{"formula": "Ag6Ti2MnF18", "sg": "P-3m1", "xc": "PBE+U", "net magnetic moment μ [μB/atom]": 0.11}
{"formula": "PVO4", "sg": "Cmmm", "case": "+2.4% biaxial strain in the (001) plane", "xc": "HSE03", "net magnetic moment μ [μB/atom]": 0.00}
{"formula": "γ′-Ni3Al", "sg": "Pm-3m", "case": "+1.6% uniaxial strain along [001]", "xc": "DFT-PBEsol", "net magnetic moment μ [μB/atom]": 0.17, "measured": "unstrained Ni3Al (Pm-3m): saturation moment per atom = 0.0563 μB (magnetization measurement)"}
{"formula": "HfVO4", "sg": "Cmmm", "case": "+3% biaxial strain in the (001) plane, other dimensions held", "xc": "DFT-PBEsol", "net magnetic moment μ [μB/atom]": 0.17}
{"formula": "Fe2VO5", "sg": "Cmcm", "xc": "DFT-r2SCAN", "net magnetic moment μ [μB/atom]": 0.00}
{"formula": "Ba2ZrRuO6", "sg": "C2/m", "case": "on the lattice of Sr2ZrRuO6", "xc": "WC", "net magnetic moment μ [μB/atom]": 0.20}
{"formula": "Fe4CoNi", "sg": "Amm2", "xc": "DFT-r2SCAN", "net magnetic moment μ [μB/atom]": 2.34}
{"formula": "MnPdGe", "sg": "P-62m", "xc": "DFT-PBE", "net magnetic moment μ [μB/atom]": 1.12, "measured": "net moment = 1.17 μB/atom (at 6 K)"}
{"formula": "CsVO2F2", "sg": "Pnma", "xc": "DFT-r2SCAN", "net magnetic moment μ [μB/atom]": 0.00}
{"formula": "KNiSnO4", "sg": "Pnma", "xc": "DFT-r2SCAN", "net magnetic moment μ [μB/atom]": 0.00}
{"formula": "KV2O5", "sg": "Pmmn", "xc": "DFT-PBE", "remark": "doubtful: a reported test of magnetic order or of stability may not show what is said of it", "net magnetic moment μ [μB/atom]": 0.12}
{"formula": "Nb3CrN4", "sg": "C2/m", "xc": "DFT-r2SCAN", "remark": "not the ground state", "net magnetic moment μ [μB/atom]": 0.33}
{"formula": "LaMn2Ag3", "sg": "P6/mmm", "case": "on the lattice of LaMn2Ni3", "xc": "WC", "net magnetic moment μ [μB/atom]": 0.99}
{"formula": "MnAl", "sg": "Pm-3m", "xc": "DFT-PBEsol", "net magnetic moment μ [μB/atom]": 0.92}
{"formula": "Pt2RuNiSi4", "sg": "Pm", "xc": "DFT-PBEsol", "net magnetic moment μ [μB/atom]": 0.03}
{"formula": "FePdPt2", "sg": "P4/mmm", "case": "on the lattice of FePdNi2", "xc": "revTPSS", "net magnetic moment μ [μB/atom]": 0.99}
{"formula": "TiVO4", "sg": "P2_1/c", "case": "-2.4% uniaxial strain along [100], other dimensions held", "xc": "DFT (LDA)", "net magnetic moment μ [μB/atom]": 0.16}
{"formula": "Ti2CrN3", "sg": "Immm", "xc": "PW91", "net magnetic moment μ [μB/atom]": 0.30}
{"formula": "CoIn2TiN4", "sg": "P-6m2", "xc": "DFT (LDA)", "net magnetic moment μ [μB/atom]": 0.28}
{"formula": "GdPt4In", "sg": "F-43m", "xc": "DFT-r2SCAN", "net magnetic moment μ [μB/atom]": 1.18}
{"formula": "CoPtPdZn", "sg": "Pmm2", "xc": "optB88-vdW", "net magnetic moment μ [μB/atom]": 0.57}
{"formula": "FeCoNi", "sg": "P2/m", "case": "+0.8% uniaxial strain along [001]", "xc": "DFT-PBEsol", "net magnetic moment μ [μB/atom]": 1.66, "measured": "unstrained Fe0.3333Co0.3333Ni0.3333 (alloy, Fm-3m): saturation moment per atom = 1.7 μB (5 K, SQUID magnetometry)"}
{"formula": "RuNiPt2", "sg": "P4/mmm", "xc": "RPBE", "net magnetic moment μ [μB/atom]": 0.18}
{"formula": "Cs2TlNiF6", "sg": "Fm-3m", "xc": "RPBE", "net magnetic moment μ [μB/atom]": 0.10}
{"formula": "Cr4CN3", "sg": "Pm-3m", "case": "at 7.5 GPa", "xc": "DFT-r2SCAN", "net magnetic moment μ [μB/atom]": 1.31}
{"formula": "FeCoB2", "sg": "P21/m", "xc": "DFT-PBEsol", "net magnetic moment μ [μB/atom]": 0.26}
{"formula": "TiTaO4", "sg": "Cmmm", "xc": "DFT-PBEsol", "net magnetic moment μ [μB/atom]": 0.12}
{"formula": "LaMnCo", "sg": "Imma", "case": "-1.5% biaxial strain in the (001) plane", "xc": "LDA (VWN)", "net magnetic moment μ [μB/atom]": 1.00}
{"formula": "Ca2MnVO6", "sg": "P4/mmm", "xc": "DFT-PBE", "net magnetic moment μ [μB/atom]": 0.28}
{"formula": "CuZrWO6", "sg": "P42nm", "xc": "PBE+U", "net magnetic moment μ [μB/atom]": 0.11}
{"formula": "Fe2PtNi", "sg": "Cmmm", "case": "-3% uniaxial strain along [001], other dimensions held", "xc": "DFT-PBE", "net magnetic moment μ [μB/atom]": 1.59}
{"formula": "FeCo2PdNi4", "sg": "P-4m2", "xc": "r2SCAN+rVV10", "net magnetic moment μ [μB/atom]": 1.22}